DFT results

Q: What does PBEsol give for a neutral Bi self-interstitial in Bi3Sr4 (space group No. 220) (28-site supercell)?
A: The density of states N(E) averaged over approximately EF ± 0.4 eV is 0.298 states/eV per atom.

Q: What does optB88-vdW give for a Zn substitutional on Si (next to 4 Co) in Co2NiSi6 (space group No. 164) (1/24 substitution)?
A: The density of states N(E) averaged over approximately EF ± 0.4 eV is 0.294 states/eV per atom.

Q: What does PBE give for AgKLi2Nb2O12Ta2 (space group No. 146)?
A: The density is 6.023 g cm⁻³, the average nearest-neighbor distance is 1.988 Å, the lattice parameter a is 5.527 Å, the lattice parameter c is 28.16 Å, the mean bond length at the Ag site for 3-fold coordination is 2.427 Å and the mean bond length at the K site for 3-fold coordination is 2.616 Å.

Task: estimate the PBEsol result for the (010) surface of Au3Ag (space group C2/m) (8.6 Å film).
Answer: E_surf 1.2 J/m2

Task: estimate the PET-MAD-S 1.6 (machine-learned potential) result for F6GeKNa (space group No. 216).
Answer: formation energy from the elements -3.0 eV per atom

Task: estimate the PBE result for a Cu substitutional on Co in delafossite CoO2Pt (doped with 14.3% copper).
Answer: density of states N(E) averaged over approximately EF ± 0.4 eV 0.370 states/eV per atom, spin polarization around the Fermi energy -16.75 % and maximum local spin moment 0.649 μ_B

Experimentally, CuSbSr (P63/mmc) has a = 4.52, c = 8.81 Å (single crystal, single-crystal X-ray photographs).
Q: What does PBEsol give for CuSbSr (space group No. 194)?
A: The lattice parameter a is 4.463 Å, the lattice parameter c is 8.709 Å, the density is 6.034 g cm⁻³, the average nearest-neighbor distance is 2.842 Å and the shortest interatomic contact is 2.577 Å.

Task: estimate the SevenNet-l3i5 (machine-learned potential) result for a neutral vacant Mg site (site 1 of 2) in LuMg6Sc (space group No. 187) (24-site supercell, all Δμ = 0 relative to the elemental phases).
Answer: formation enthalpy 1.2 eV

Experiment gives AlAs (F-43m) an ionisation energy of 6 eV.
Task: estimate the LAK result for the (110) facet of AlAs (16.2 Å thick film).
Answer: ionization energy 5.7 eV

Q: What does PBEsol give for the (001) surface of α-PbO2-type SnO2 (space group Pbcn) (5.2 Å film)?
A: The E_surf is 1.4 J/m2.

Task: estimate the PBEsol result for WRuP2 (space group Pmn21).
Answer: formation energy from the elements -0.5 eV per atom

Q: What does rev-vdW-DF2 give for a sheet of SnGeS2Se2 (space group C2/m) (1 layer)?
A: The ionization energy is 6.0 eV.

Experiment gives bulk S2Sn (P-3m1) a smallest direct gap of 2.88 eV (optical measurement).
Q: What does HSE06@PBE give for a 2D sheet of 2H-S2Sn (thickness of 5 layers)?
A: The calculated direct band gap is 2.469 eV.

Q: What does PBE+D3 give for the (110) surface of zinc-blende InSb (space group F-43m) (11.7 Å film)?
A: The E_surf is 0.5 J/m2.

Q: What does MACE-MPA-0+D3(BJ) (machine-learned potential) give for the (100) surface of Cu3In2AlO6 (space group C2/m) (7.1 Å film)?
A: The E_surf is 1.9 J/m2.

Task: estimate the LDA result for AlGaP2 (space group No. 59).
Answer: density of states N(E) averaged over approximately EF ± 0.2 eV 0.444 states/eV per atom

Q: What does PBEsol give for InN2Sc (space group No. 141)?
A: The bulk modulus K is 194 GPa.

Task: estimate the LDA result for the (11-20) facet of CuPt-type As2GaIn (4.2 Å thick film).
Answer: E_vac − E_CBM 3.7 eV

Experiment gives bulk CaCd2P2 (P-3m1) a band gap of 1.58 eV (powder, photoluminescence).
Task: estimate the PBE0@PBE result for the (11-20) facet of CaCd2P2 (space group No. 164) (6.5 Å thick film).
Answer: calculated band-gap energy 1.7 eV

Task: estimate the PET-OMAD-S (machine-learned potential) result for the (001) facet of CrB-type BNi (7.4 Å thick film).
Answer: E_surf 2.7 J/m2

Q: What does WC give for Ba2O12PbSnZr4 (space group No. 38) (remark: doubtful: it includes the strain energy of another functional's geometry)?
A: The ΔE_mix vs. Pmm2 BaPbZr2O6 and Pmm2 BaSnZr2O6 is -2.927 meV atom⁻¹.

Q: What does rigid-ion Morse (force field) give for MgO6Si2Zn (space group No. 146)?
A: The elastic constant C44 is 63.71 GPa, the maximum zone-centre phonon frequency ω_max of the modelled cell is 920.5 1/cm, the Poisson's ratio νH in the Hill approximation is 0.322, the longitudinal wave speed cL in a polycrystal is 8.248 km/s, the polycrystalline shear wave velocity is 4.228 km/s and the Debye temperature ΘD from the average sound velocity is 673.8 K.

Task: estimate the PBE result for an Al substitutional on Sn (next to 4 Ge) in CGe2Sn3 (space group No. 156) (1/12 substitution).
Answer: density of states N(E) averaged over approximately EF ± 0.4 eV 0.176 states/eV per atom

Task: estimate the r2SCAN result for AsBa6BiN2 (space group No. 225).
Answer: formation energy from the elements -1.0 eV per atom

Task: estimate the r2SCAN+rVV10 result for HfZr2Ni3Sn3 (space group Imm2).
Answer: calculated band-gap energy 0.5 eV

Q: What does PBEsol give for CN4Nb5 (space group No. 87)?
A: The lowest zone-center optical phonon frequency (negative if imaginary) is 89.03 1/cm.

Task: estimate the PBEsol result for a Si substitutional on Al in AlBN2 (space group No. 115) ((001) biaxial strain ε∥ = -1% (ordered-cell indexing), 1 of 8 sublattice sites).
Answer: substitutional energy 1.7 eV

Task: estimate the MACE-MPA-0 (machine-learned potential) result for a neutral vacant Br site (site 2 of 4) in Br8HfZr (space group No. 3) (30-site supercell, all Δμ = 0 relative to the elemental phases) (remark: doubtful: it includes the strain energy of another functional's geometry).
Answer: formation enthalpy 2.3 eV

Task: estimate the PBEsol result for the (010) facet of NbO5Ta (space group No. 8) (5.8 Å thick film).
Answer: average nearest-neighbor distance 1.869 Å, z_max − z_min of the slab's atomic positions 5.179 Å and shortest interatomic contact 1.803 Å

Q: What does PET-MAD-S 1.6 (machine-learned potential) give for C3GeSi12 (space group No. 119)?
A: The Voigt–Reuss–Hill shear modulus is 71.28 GPa, the Young's modulus E in the Hill approximation is 176.7 GPa, the maximum zone-centre phonon frequency ω_max of the modelled cell is 686.4 1/cm and the ΔE_mix vs. P-4m2 GeSi3 and P-4m2 CSi3 is 74.67 meV atom⁻¹.

Task: estimate the r2SCAN result for the (110) facet of Co2Ni2Pd (space group No. 107) (5.3 Å thick film).
Answer: calculated band-gap energy 0.0 eV

Task: estimate the LDA result for neutral S on the Se site (site 2 of 2) in Hf3S6Se2Zr (space group No. 8) (24-site supercell, all Δμ = 0 relative to the elemental phases) (remark: doubtful: it includes the strain energy of another functional's geometry).
Answer: formation enthalpy -0.6 eV